Simulation summary

Within PET-MAD-S 1.6 (machine-learned potential), zinc-blende BeSe in No. 216 ((001) plane strained biaxially by -2.25%) is found to have an average volume per atom of 16.7 A^3/atom. Within HSE06+D3(BJ), titanium fluoride (TiF2) in No. 225 is found to have a calculated E_g of 2.78 eV. Within optB88-vdW, matlockite-type CaFCl ((001) plane strained biaxially by +3%) is found to have an average volume per atom of 17.5 A^3/atom. In the lab, unstrained CaFCl (P4/nmm) shows a volume of 17.23 Å³/atom (diffraction). Within PBEsol, Ga3NP2 in No. 119 ((001) plane strained biaxially by +0.75%) is found to have a lowest zone-center optical phonon frequency (negative if imaginary) of 89.98 cm⁻¹, a Tr(κ_L)/3 at 300 K of 28.13 W/m·K, a κ_lat ⊥ c at 300 K of 30.56 W/m·K and a mean κ_lat of the monoisotopic crystal at T = 300 K of 28.97 W/m·K. Within r²SCAN, intermetallic Sn2CuIn in No. 187 is found to have a DOS within ~0.2 eV of E_F of 0.394 states/eV per atom, a direction-averaged Drude plasma frequency of 7.864 eV, a bare in-plane plasma frequency ω_p,ab of 8.199 eV, an intraband plasma energy for polarisation parallel to the c axis of 7.148 eV, a directionally averaged resistivity–mean free path product of 9.735 10⁻¹⁶ Ω m² and a basal-plane ρλ of 9.285 10⁻¹⁶ Ω m². Ca3Ga3SnGe2H3 in R3 was studied in GLLB-SC, where its hole effective mass m_h* harmonically averaged over directions equals 0.109 m_0. Within PBEsol, Zr2HfCN2 in No. 139 is found to have an average volume per atom of 12.0 A^3/atom. antifluorite Mg2Si (+3% [111] uniaxial strain, lateral dimensions fixed) was studied in PBEsol, where its nearest-neighbor distance averaged over all atoms equals 2.750 Å, its shortest bond length from Mg to its first coordination sphere equals 2.750 Å and its maximum first-shell Mg–neighbour separation r_max equals 2.815 Å. lanthanum gold germanide (LaAuGe) in No. 186 (+1.6% [0001] uniaxial strain, lateral dimensions fixed) was studied in r²SCAN (remark: doubtful), where its DOS within ~0.2 eV of E_F equals 0.236 states/eV per atom. Within MACE-MPA-0 (machine-learned potential), intermetallic TiCoCu2 in No. 99 is found to have an elastic stiffness c44 of 67.71 GPa and a polycrystalline Poisson's ratio ν (Hill average) of 0.386. Within HSE06, cubic BAs in F-43m (+1.5% biaxial strain in the (001) plane) is found to have a calculated minimum direct energy gap of 3.894 eV. When unstrained BAs (F-43m) is measured, the smallest direct gap is 4.12 eV (298 K, ellipsometry). Within r²SCAN, sodium zinc germanide (NaZnGe) in No. 129 is found to have an average volume per atom of 20.1 A^3/atom. Within PET-OMat-S (machine-learned potential), HfTiC in R3m is found to have a lowest zone-center optical phonon frequency (negative if imaginary) of 198.1 cm⁻¹. tungsten titanium carbide (WTiC2) in No. 187 was studied in PBE, where its E_form equals -0.21 eV/atom. rock-salt YS in Fm-3m (at 1.5 GPa) was studied in r²SCAN, where its calculated E_g equals 0.00 eV. Experimentally, YS (Fm-3m) at ambient pressure has a band gap of 0 eV (a metal, no gap). Within PBEsol, calcium nickel silicide (CaNi2Si2) in No. 139 is found to have an incompressibility of 115 GPa.